Calculated properties

With DFT-r2SCAN, we obtain for Ba₃Ta₂O₈ (R-3m) a volume of 17.5 Å^3/atom.
Calculations on KTaO₃ (Pm-3m) with DFT-r2SCAN yield a volume of 12.8 Å^3/atom. When KTaO3 (Pm-3m) is measured, the volume is 12.69 Å³/atom (298 K, diffraction).
With rigid-ion Morse (force field), we obtain for ZnGeO₃ ilmenite (-1.5% biaxial strain parallel to (11-20)) a volume of 9.5 Å^3/atom.
With SOGGA11, we obtain for half-Heusler TiPtGe a volume of 17.9 Å^3/atom.
With PET-MAD-S 1.6 (machine-learned potential), we obtain for Mo₄InGeC₂ (P-6m2) a volume of 14.0 Å^3/atom.
With DFT-PBEsol, we obtain for MgZn₂O₃ (I-4m2) (under an applied pressure of 15 GPa) a volume of 10.8 Å^3/atom.
Calculations on CsSnBr3 (R-3c) with DFT-r2SCAN yield a volume of 39.3 Å^3/atom.
Calculations on ordered Sn₀.₁₂₅Si₀.₈₇₅ (Amm2) with GFN1-xTB (tight binding) yield a volume of 23.0 Å^3/atom.